Computed values

[DFT (PBEsol)] Cu6AlGe (space group P-6m2) (remark: without LO-TO splitting): ω_max(Γ) = 306 cm⁻¹
[DFT (PBEsol)] tetragonal WPtCd (space group P4/nmm), -3% equibiaxial strain in (001) (remark: without LO-TO splitting): ω_max(Γ) = 225 cm⁻¹
[DFT (PBEsol)] rhombohedral Cd5S2Se3 (space group R3m), ε_biax = +1% in the (0001) plane, all other strains zero (remark: without LO-TO splitting): ω_max(Γ) = 280 cm⁻¹
[r2SCAN meta-GGA] tetragonal Zr2FeRh (space group P4/mmm) (remark: without LO-TO splitting): ω_max(Γ) = 241 cm⁻¹
[DFT (PBEsol)] cubic SrYAl4 (space group F-43m) (remark: without LO-TO splitting): ω_max(Γ) = 355 cm⁻¹
[DFT (PBEsol)] hexagonal Ti4GaGeN2 (space group P-6m2) (remark: without LO-TO splitting): ω_max(Γ) = 611 cm⁻¹
[vdW-DF-cx] hexagonal Ni3InSn2 (space group P6/mmm) (remark: without LO-TO splitting): ω_max(Γ) = 249 cm⁻¹
[DFT (PBEsol)] orthorhombic Zr4Mo4Al3Ga (space group Amm2) (remark: without LO-TO splitting): ω_max(Γ) = 366 cm⁻¹
[DFT (PBEsol)] MgZr3N (space group Pmmm), -3.6% uniaxial strain along [100], other dimensions held (remark: without LO-TO splitting): ω_max(Γ) = 616 cm⁻¹
[MACE-MPA-0+D3(BJ) (machine-learned potential)] trigonal Hf2PtS4Se2 (space group P3m1) (remark: without LO-TO splitting): ω_max(Γ) = 323 cm⁻¹
[DFT (PBEsol)] cubic Hf2RuCu (space group Fm-3m), -1.6% uniaxial strain parallel to [110] (remark: without LO-TO splitting): ω_max(Γ) = 168 cm⁻¹
[HSE06 hybrid DFT] cubic Fr2AgGaF6 (space group Fm-3m), +0.75% equibiaxial strain in (111) (remark: without LO-TO splitting): ω_max(Γ) = 495 cm⁻¹
[DFT (PBEsol)] orthorhombic HfTaGa (space group Fmmm) (remark: without LO-TO splitting): ω_max(Γ) = 273 cm⁻¹
[DFT-LDA] Au3TaSe4 (space group P-43m) (remark: without LO-TO splitting): ω_max(Γ) = 237 cm⁻¹
[PET-OMat-S+D3(BJ) (machine-learned potential)] CaSn2Se3 (space group Immm), +1.5% shear strain between [001] and [010] (remark: without LO-TO splitting): ω_max(Γ) = 192 cm⁻¹
[r2SCAN meta-GGA] tetragonal AlB4N5 (space group I-4), +1.5% equibiaxial strain in (001) (remark: without LO-TO splitting): ω_max(Γ) = 1027 cm⁻¹
[DFT (PBEsol)] RbCaAt3 (space group P63/mmc) (remark: without LO-TO splitting): ω_max(Γ) = 229 cm⁻¹
[DFT (PBEsol)] rhombohedral Al5P3Sb2 (space group R3m) (remark: doubtful: differences from other cells or methods may come from unequal k-meshes, smearings or other settings; without LO-TO splitting): ω_max(Γ) = 431 cm⁻¹
[r2SCAN+D3(BJ)] rhombohedral Sc5N4 (space group R-3m) (remark: without LO-TO splitting): ω_max(Γ) = 616 cm⁻¹
[r2SCAN meta-GGA] CdHgZn2Se4 (space group Amm2) (remark: without LO-TO splitting): ω_max(Γ) = 199 cm⁻¹
[r2SCAN meta-GGA] trigonal Rb6Te2SeS (space group P3) (remark: without LO-TO splitting): ω_max(Γ) = 361 cm⁻¹
[DFT (PBEsol)] hexagonal ScAgSi (space group P-6m2) (remark: without LO-TO splitting): ω_max(Γ) = 320 cm⁻¹
[r2SCAN meta-GGA] orthorhombic TiNi5 (space group Cmmm), -3% strain along [001], no Poisson relaxation (remark: without LO-TO splitting): ω_max(Γ) = 304 cm⁻¹
[r2SCAN meta-GGA] orthorhombic ZnCdBr4 (space group P2221) (remark: without LO-TO splitting): ω_max(Γ) = 220 cm⁻¹
[DFT (PBEsol)] tetragonal K2ZnCl4 (potassium zinc chloride) (space group I4/mmm), in the Rb2ZnCl4 lattice (remark: without LO-TO splitting): ω_max(Γ) = 218 cm⁻¹
[DFT (PBEsol)] BaTe3 (space group C2/m) (remark: without LO-TO splitting): ω_max(Γ) = 127 cm⁻¹
[DFT (PBEsol)] rhombohedral MgBeZn2S4 (space group R3m) (remark: without LO-TO splitting): ω_max(Γ) = 597 cm⁻¹
[r2SCAN meta-GGA] Ti2MoAlN2 (space group Imm2), at 12 GPa (remark: without LO-TO splitting): ω_max(Γ) = 713 cm⁻¹
[DFT (PBEsol)] orthorhombic SiGe (space group Pnnm) (remark: without LO-TO splitting): ω_max(Γ) = 472 cm⁻¹ [experiment: Si0.5Ge0.5 (diamond-type random alloy, Fd-3m): highest zone-centre phonon 490 cm⁻¹ (film, 300 K, Raman scattering)]
[r2SCAN meta-GGA] tetragonal In2Ga3N5 (space group I-4m2) (remark: without LO-TO splitting): ω_max(Γ) = 673 cm⁻¹
[HISS] trigonal CsLiGeF6 (space group P312) (remark: without LO-TO splitting): ω_max(Γ) = 638 cm⁻¹
[r2SCAN meta-GGA] Pb2Zn2SSe3 (space group R3m) (remark: without LO-TO splitting): ω_max(Γ) = 245 cm⁻¹